Nb$_{3}$Si$_{5}$As in C2, no. 5 / r2SCAN+rVV10 / volume 14.7 Å³/atom
Mg$_{3}$As$_{2}$ in Ia-3, no. 206, without spin polarization / r2SCAN+rVV10 / volume 23.4 Å³/atom [experimental value: Mg3As2 (Ia-3): volume 23.43 Å³/atom (diffraction)]
NaScTe$_{2}$ in R-3m, no. 166 / r²SCAN / volume 28.9 Å³/atom
Ga$_{3}$VO$_{7}$ in R3m, no. 160 / r²SCAN / volume 11.9 Å³/atom
Tl$_{2}$Ge$_{5}$S$_{6}$ in P2$_{1}$, no. 4 / vdW-DF3-opt2 / volume 22.7 Å³/atom
Mg38HgS39 in P4 / r²SCAN / volume 18.2 Å³/atom
CaMg2AsP in P3m1 / r²SCAN / volume 22.3 Å³/atom
Sc$_{3}$SbSe$_{6}$ in C2/m, no. 12 / r2SCAN+rVV10 / volume 25.4 Å³/atom
LaP$_{3}$O$_{9}$ in C222$_{1}$, no. 20 / r²SCAN / volume 14.0 Å³/atom [experimental value: volume 13.90 Å³/atom (diffraction)]
KNi$_{2}$AlGe in P4/nmm, no. 129 / r2SCAN+rVV10 / volume 20.0 Å³/atom
W2Pd in C2/m / r²SCAN / volume 15.6 Å³/atom
Na$_{5}$InTe$_{3}$ in Pnma, no. 62 / r2SCAN+rVV10 / volume 30.4 Å³/atom
PdAu7 in I4/mmm / r²SCAN / volume 17.2 Å³/atom
Al$_{2}$CS in C222, no. 21 / r²SCAN / volume 15.2 Å³/atom
NdRu₂Si in No. 63 / r2SCAN+rVV10 / volume 18.4 Å³/atom
KCa$_{2}$Au$_{4}$ in I4/mmm, no. 139 / PBEsol / volume 23.8 Å³/atom
LiBa$_{24}$Sb$_{6}$I$_{29}$ in Cm, no. 8 / HSEsol / volume 47.5 Å³/atom
KSr$_{3}$Ge$_{2}$Ta$_{2}$O$_{12}$ in Pn-3m, no. 224 / r²SCAN / volume 11.9 Å³/atom
TaPdAg in P4/nmm / r²SCAN / volume 16.7 Å³/atom
KCu$_{5}$S$_{3}$ in Cmcm, no. 63 / r²SCAN / volume 18.0 Å³/atom
ZnGaPS in R3m, no. 160 / HSE06+D3 / volume 19.5 Å³/atom
RbPt$_{3}$In$_{5}$Ga in P3m1, no. 156 / r2SCAN+rVV10 / volume 24.0 Å³/atom
Ga$_{4}$O$_{5}$ in C2/m, no. 12 / r²SCAN / volume 11.9 Å³/atom
KHf$_{12}$B$_{16}$Bi$_{7}$ in R3m, no. 160 / r2SCAN+rVV10 / volume 16.1 Å³/atom